We ran r²SCAN+SOC on HfAuCu4 (No. 216) (at 2 GPa) and found that its volume is 13 Å³ per atom.
We ran LDA on YZrAs2 (R-3m) and found that its volume is 21 Å³ per atom.
When zinc-blende aluminum monophosphide (+2.4% uniaxial strain along [111]) is calculated with LDA, the volume is 20 Å³ per atom.
We ran rev-vdW-DF2 on ordered LiGaSe0.5S1.5 (No. 5) and found that its volume is 21 Å³ per atom.
When Cu2HgTiSSe3 (No. 8) is calculated with r²SCAN, the volume is 23 Å³ per atom.
We ran r²SCAN on K5NaO2Po (No. 123) and found that its volume is 32 Å³ per atom.
When AlSiP (R3m) is calculated with LDA, the volume is 20 Å³ per atom.
We ran r²SCAN on InGa2N2As (No. 156) (+2.4% biaxial strain in the (10-10) plane) and found that its volume is 17 Å³ per atom.
We ran r²SCAN on BaSrCa2Sb2O (No. 107) (-2.4% biaxial strain in the (001) plane) and found that its volume is 28 Å³ per atom.
Experimentally, unstrained ZnAl2O4 (Fd-3m) has a volume of 9.44 Å³/atom (diffraction). We ran r²SCAN on ZnAl2O4 spinel (Fd-3m) (-3% biaxial strain in the (110) plane) and found that its volume is 9 Å³ per atom.
When Co4HfNbSi4 (No. 65) is calculated with HSE12s, the volume is 13 Å³ per atom.
When Zr3S4Te2 (No. 156) is calculated with rVV10, the volume is 26 Å³ per atom.